First-principles data

1. monoclinic NaCaSiO3(OH) (P2_1): r²SCAN+rVV10 V/N 11.5 Å³ per atom [measured: volume = 11.62 Å³/atom (diffraction)]
2. Sc3AlN (Pm-3m): DFT-r2SCAN V/N 17.1 Å³ per atom
3. orthorhombic TiNiP (Pnma): DFT-r2SCAN V/N 12.3 Å³ per atom
4. monoclinic Mn6Fe7 (C2/m): DFT-r2SCAN V/N 12.6 Å³ per atom
5. tetragonal TiV3 (P4/nmm): DFT-r2SCAN V/N 14.7 Å³ per atom
6. orthorhombic SrGd2O4 (Pnma): DFT-r2SCAN V/N 15.1 Å³ per atom [measured: volume = 15.12 Å³/atom (diffraction)]
7. monoclinic CaFeAs2O7 (P2_1/c): r²SCAN+U V/N 13.5 Å³ per atom
8. orthorhombic KSbTeO6 (Imma): DFT-r2SCAN V/N 14.5 Å³ per atom